DFT results

With r2SCAN+D3(BJ), we obtain for AuAlSe2O8 [C2/m] (remark: doubtful: it includes the strain energy of another functional's geometry) a formation energy of -1.06 eV/atom.
With r²SCAN, we obtain for La3Ti3Al2C2 [Fmmm] a density of states within about 0.4 eV of the Fermi level of 0.839 states/eV per atom and a highest zone-centre vibration of the computed cell of 506.4 cm⁻¹.
Calculations on RbKPtC2 [P3m1] with PET-MAD-S 1.6 (machine-learned potential) (remark: without LO-TO splitting) yield a highest zone-center phonon frequency of 1782 cm-1.
With GGA-PBEsol, we obtain for beryllium telluride (BeTe) [P42/mnm] (uniaxially strained by +1% along [110]) an energy relative to the unstrained cell of 0.397 meV/atom and a uniaxial stress, positive in tension of 0.556 GPa.
When GaAl2N3 (alloy, P63mc) is measured, the refractive index is 2.176 (film, in the basal plane, prism coupling at 632.8 nm). Calculations on the gallium aluminum nitride GaAl2N3 [P4/nmm] with HSE06+BSE yield a refractive index at 589 nm with excitons of 2.349.
With GGA-PBEsol, we obtain for HfZrTi2As2 [I4mm] (remark: without LO-TO splitting) a highest zone-center phonon frequency of 358 cm-1.
Calculations on half-Heusler BiPtEr (biaxially strained by -1% in the (001) plane) with GGA-PBEsol yield a density of 13.02 g/cm³, a mean distance to the nearest neighbour of 2.871 Å, a shortest distance from Er to its first shell of neighbours of 2.871 Å, a longest distance from Er to its first shell of neighbours of 2.871 Å and a strain normal to the (001) plane of 0.908 %.
Calculations on Ge4SSeTe2 [Pm] with LDA yield a mean electron effective mass of 0.16 m_e.
With BEEF-vdW, we obtain for CdMgSSe [Pmm2] (biaxially strained by -0.8% in the (010) plane) a volume of 26.5 Å³/atom.
With optB86b-vdW, we obtain for InGa3Al2As6 [Cm] a theoretical smallest direct gap of 0.434 eV.
With r²SCAN, we obtain for Bi2Au2O2SSe [P4mm] a mean electron effective mass of 0.26 m_e.
Calculations on indium oxyfluoride (InOF) [P21/c] with GGA-PBEsol (remark: without LO-TO splitting) yield a highest zone-center phonon frequency of 624 cm-1.